LiCa₃MgB₃N₆ (R3̄m, No. 166), biaxially strained by +3.6% in the (0001) plane / r²SCAN / elastic strain energy 19.90 meV per atom / half-trace of the in-plane stress tensor (compression negative) 6.968 GPa
antifluorite potassium hexabromorhenate(IV), +2% biaxial strain parallel to (111), zero out-of-plane strain / PBE (remark: not the ground state; doubtful) / calculated band gap 1.10 eV
ordered In₀.₅Ga₀.₅S₀.₂₅Se₀.₇₅ (P3m1, No. 156) / PBE+D3(BJ) / lattice constant a 3.855 Å / lattice parameter c 16.26 Å / mass density 5.063 g/cm^3 / average nearest-neighbor distance ⟨d_NN⟩ 2.539 Å
ordered HgSe₀.₅Te₀.₅ (P3m1, No. 156), under uniaxial strain of +2% in the [112̄0] direction / HSE06 (remark: doubtful: the gap is so narrow that the bands may be crossed or inverted) / calculated band gap 0.06 eV
GaAl₂As₃ (Imm2, No. 44) / optB88-vdW / CBM effective mass 0.09 m_e
h-ScN (P63/mmc) / SevenNet-l3i5 (machine-learned potential) / atomic volume 13.6 Å^3/atom; vs expt.: ScN (Fm-3m): volume = 10.94 Å³/atom (diffraction)
1T-PtSe2 (P-3m1), +3% biaxial strain in the (0001) plane / LDA / lowest zone-centre optic mode frequency (negative when imaginary) 160.4 1/cm
ordered Ga₀.₂Al₀.₈Sb (R3m, No. 160), biaxially strained by +1.5% in the (0001) plane / PBE / atomic volume 30.9 Å^3/atom
mercury thiogallate (Aem2, No. 39) / SevenNet-l3i5 (machine-learned potential) / E_form -0.52 eV atom⁻¹
Hf₂TaTiO₈ (P4̄m2, No. 115) / PBE / net magnetic moment μ 0.05 μB/atom
TaNbCSi (R3m, No. 160) / PBE / density of states within about 0.2 eV of the Fermi energy 0.683 states/eV per atom
ordered In₀.₇₅Ga₀.₂₅Se₀.₅S₀.₅ (P3m1, No. 156), at a pressure of 3 GPa / PBE+D3(BJ) / calculated band gap 0.68 eV
ordered Ta₀.₅Nb₀.₅C (P4/mmm, No. 123) / PBEsol / density of states within about 0.4 eV of the Fermi energy 0.335 states/eV per atom
Sn₃Pb₃C₄Ge₂ (P3m1, No. 156), at a pressure of 1.5 GPa / rev-vdW-DF2 / calculated band gap 0.00 eV
K2PdBr4 (P4/mmm), on the lattice of K2PdCl4 / PBEsol (remark: doubtful) / average ε_∞ 3.682 / n_avg (long-wavelength limit, mean over directions) 1.919
alpha-cesium tin triiodide, uniaxial ε_[111] = +2.4%, ε_⊥ = 0 / PBEsol (remark: doubtful: the gap is so narrow that the bands may be inverted) / m_h* (harmonic average over directions) 0.027 m_e